Calculated properties

AgInPCl in Cm, under +4.5% of biaxial strain in the (10-10) plane (on the ordered crystal's own axes) by PBE → cell parameter a 7.162 angstrom, cell parameter along the b axis 4.401 angstrom, unit-cell parameter c 7.409 angstrom
ordered Sc0.5Al0.5N in Pmn2_1, orthorhombic by PET-OMAD-S (machine-learned potential) → formation energy -1.61 eV/atom
AlBN2, 2D sheet by WC → calculated bandgap 3.38 eV
AgInTe2 in P-42_1m, tetragonal, (100) facet, 7.3 Å slab by r2SCAN → IP 5.33 eV
ordered RbCl0.5Br0.5 in P4/mmm, tetragonal, (110) facet, 14.5 Å slab by PBE0@PBE → IP 6.71 eV
Cu3Pt2Ir in P3m1, trigonal by r2SCAN → DOS within ~0.4 eV of EF 0.687 states/eV per atom, spin polarization P close to the Fermi level -8.85 %, highest spin moment of any atom 0.692 μB
SnMgO2 in Pm, monoclinic, Al_Sn (site 2 of 3), substitution level 1/6 by vdW-DF2 (remark: doubtful: the moment doesn't fit the electron count, so bands are partly filled on this k-mesh) → net magnetic moment of the simulation cell (spin only) 0.627 μB, highest spin moment of any atom 0.172 μB
half-Heusler NbRuSb in F-43m, (110) surface, 6.6 Å film by MACE-MPA-0 (machine-learned potential) → surface energy γ 1.67 J/m^2
lithium gallate in P4_12_12, tetragonal by SevenNet-l3i5 (machine-learned potential) → formation energy -2.02 eV/atom
niobium nitride, (10-10)-cut slab, film thickness ~10 Å by PBE+rVV10L → DOS within ~0.2 eV of EF 0.500 states/eV per atom
PdAg2O2 in Immm, orthorhombic by r2SCAN → volume 13.6 Å3/atom; vs experiment: volume = 13.56 Å³/atom (diffraction)
Ga2PAs in P-4m2, (100) surface, 17.7 Å film by PBEsol → calculated bandgap 0.80 eV; vs experiment: bulk GaP0.5As0.5 (alloy, F-43m): band gap = 2.05 eV
Co8FeSe3S5 in I4mm, tetragonal by PET-OMat-S (machine-learned potential) → bulk modulus B 122 GPa
TiSiC2 in P6_3mc, hexagonal, (11-20) facet, 8.1 Å slab by PBEsol → CBM depth below vacuum 3.72 eV
monoclinic AlGaO3 in C2/m, monoclinic by PET-OMat-S+D3(BJ) (machine-learned potential) → volume 10.2 Å3/atom
SnGe2SiO8 in P-1, triclinic by PBEsol → directionally averaged hole effective mass (harmonic mean) 1.334 m0, Voigt–Reuss–Hill shear modulus 130.9 GPa, E_VRH 330.6 GPa, max. Γ phonon freq. (computed cell) 818.8 cm-1, ΔE_mix vs. C2/m Ge3SiO8 and C2/m Sn3SiO8 27.50 meV/atom